Calculated properties

wurtzite AlSb (space group P6_3mc), +1.5% biaxial strain in the (0001) plane | DFT (LDA) (remark: doubtful) | low-frequency dielectric constant 13; vs measured: unstrained AlSb (zincblende, F-43m): static permittivity = 11.21 (300 K)
α-cristobalite-like CO2 (space group P41212), -2.4% biaxial strain in the (001) plane | DFT-PBEsol | low-frequency dielectric constant 7; vs measured: unstrained CO2 (Pa-3): static permittivity = 2.12 (polycrystal, 96% dense, time-domain reflectometry)
C3Si (space group P3m1) | DFT-PBEsol | low-frequency dielectric constant 9
alpha-quartz GeO2 (space group P3221), -1.5% uniaxial strain along [1-100] | DFT-PBEsol | low-frequency dielectric constant 6; vs measured: unstrained GeO2 (phase not stated): static permittivity = 7.44 (in the basal plane, 298 K, infrared)
tetragonal PbTiO3 (space group P4mm), at 8 GPa | DFT-PBE (remark: doubtful) | low-frequency dielectric constant 240; vs measured: PbTiO3 (P4mm) at ambient pressure: static permittivity = 190 (298 K)
cubic AlAs, -3% biaxial strain in the (001) plane | DFT-PBEsol | low-frequency dielectric constant 11; vs measured: unstrained AlAs (zincblende, F-43m): static permittivity = 10.1 (298 K)
Cd4S3Se (space group Pm) | DFT-r2SCAN | low-frequency dielectric constant 9
InGa2AlP4 (space group P-4m2), +4.5% uniaxial strain along [001], other dimensions held | DFT-PBEsol (remark: doubtful) | low-frequency dielectric constant 13
Ga5AlP6 (space group C222), +1.2% biaxial strain in the (001) plane | DFT-r2SCAN | low-frequency dielectric constant 11
YSc2InN4 (space group I-4m2) | DFT-PBEsol (remark: doubtful) | low-frequency dielectric constant 72
B5AlN6 (space group P31m) | DFT-PBE | low-frequency dielectric constant 8
MgV2O6 (space group C2/m), at 8 GPa | DFT-PBEsol | low-frequency dielectric constant 21
H4NF (space group P6_3mc), +1% biaxial strain in the (0001) plane, other dimensions held | DFT-r2SCAN | low-frequency dielectric constant 4
CdI2 (space group R-3m) | PBE+D3(BJ) | low-frequency dielectric constant 10; vs measured: CdI2 (phase not stated): static permittivity = 5.4 (along c, infrared reflectivity)
Ca2ZnN2 (space group I4/mmm), -1.2% uniaxial strain along [110] | DFT-PBE (remark: doubtful) | low-frequency dielectric constant 16
sphalerite ZnTe, -1% biaxial strain in the (001) plane | DFT-PBE (remark: doubtful) | low-frequency dielectric constant 12; vs measured: unstrained ZnTe (F-43m): static permittivity = 10.1 (300 K)